DFT results

Calculations on TaPt3 [P21/m] with r2SCAN meta-GGA yield a volume of 15.7 Å³/atom. Measurements on it find a volume of 15.35 Å³/atom (diffraction).